Computed values

GaIn4N5 [R-3m, No. 166] was studied in vdW-DF, where its calculated band gap equals 0.33 eV. When Ga0.2In0.8N (alloy, P63mc) is measured, the band gap is 0.98 eV (film, 10 K, photoluminescence).

Ca3PbSn2Te6 [C2/m, No. 12] (under biaxial strain of +0.5% in the (001) plane) was studied in DD-r2SCANH+SOC, where its calculated band gap equals 0.22 eV.